Q: What does r²SCAN give for AgSe2 [Pnnm]?
A: The net magnetic moment μ is 0.0 Bohr magnetons per atom.

Measurements on Ba3B2N4 (P212121) find a volume of 19.25 Å³/atom (diffraction).
Task: estimate the r²SCAN result for Ba3B2N4 [P2_12_12_1].
Answer: atomic volume 19 Å³/atom

Task: estimate the r2SCAN+rVV10 result for the (105) Pt4Au5 surface [I4/mmm].
Answer: WF 5.3 eV

Task: estimate the phonons at Γ and the response to a field (r2SCAN+rVV10) result for RbYTe2 [P63/mmc].
Answer: total (electronic + ionic) dielectric constant passed to AMSET 11.1 and effective polar optical phonon energy ħω_po 21 meV

Q: What does r2SCAN+rVV10 give for the (11-20) Mg3HgTe4 surface [R3m]?
A: The IP is 5.6 eV.

Task: estimate the G0W0 from r2SCAN result for LuRu2P2 [I4/mmm].
Answer: G0W0 electron lifetime at 2 eV 9.8 fs, electron IMFP at 2 eV (G0W0) 4.6 nm, electron IMFP at 5 eV (G0W0) 1.2 nm, G0W0 hole lifetime at 2 eV 8.3 fs and inelastic mean free path (IMFP) of 2 eV holes from G₀W₀ 2.7 nm

Task: estimate the r2SCAN+rVV10 result for the (101) La5Te5S2 surface [C2/m].
Answer: surface energy γ 0.6 J m-2

Task: estimate the the Wannier-Mott model (on r2SCAN's masses and permittivity) result for chalcopyrite MgSiP2 (remark: by the Wannier-Mott model).
Answer: calculated exciton binding energy E_b accounted for in the optical band gap 0.04 eV

Q: What does r²SCAN give for EuMnSbF [P4/nmm]?
A: The shear modulus G is 30 GPa and the E is 76 GPa.

Task: estimate the r2SCAN+rVV10, from the optical spectrum result for ZrSn2 [Fddd].
Answer: ω_p,intra 4.73 eV

Q: What does r2SCAN+rVV10 give for NaY(SeO3)2 [Pna21]?
A: The shear modulus G is 24 GPa and the E is 61 GPa.

Q: What does r2SCAN+rVV10 give for K2TlGdI6 [P2_1/c]?
A: The formation enthalpy is -1.5 eV per atom.